Calculated properties

cubic silver tungsten oxide, geometry: r2SCAN by an optimally tuned hybrid with spin-orbit coupling → calculated smallest direct band-gap energy E$_g$,dir 4.70 eV [lab value: band gap = 3.21 eV (powder, diffuse reflectance)]
orthorhombic silver metaniobate [Pbcm] by B3LYP → calculated smallest direct band-gap energy E$_g$,dir 3.88 eV [lab value: optical gap = 2.8 eV (roughly, at an unstated temperature, by optical absorption, on a polycrystal)]
indium tribromide (InBr$_3$) [C2/m] by LDA → calculated smallest direct band-gap energy E$_g$,dir 2.40 eV
Bi2WO6 [Pca21], on the r2SCAN structure by r2SCANh → calculated smallest direct band-gap energy E$_g$,dir 3.26 eV
pentasilver orthoperiodate (Ag$_5$IO$_6$) [R$\bar{3}$c], geometry: r2SCAN by G0W0 from HSE06 → calculated smallest direct band-gap energy E$_g$,dir 1.67 eV [lab value: band gap = 1.4 eV (optical)]
NaSc(SeO3)2 [Pnma, No. 62] by revTPSS → calculated smallest direct band-gap energy E$_g$,dir 4.08 eV [lab value: optical gap = 5.5 eV (298 K, UV-vis diffuse reflectance)]
La-Pd-Bi compound LaPdBi [F$\bar{4}$3m] by revTPSS → calculated smallest direct band-gap energy E$_g$,dir 0.53 eV
KAg11V4O16 [Pbca], on the r2SCAN structure by PBE0 → calculated smallest direct band-gap energy E$_g$,dir 2.81 eV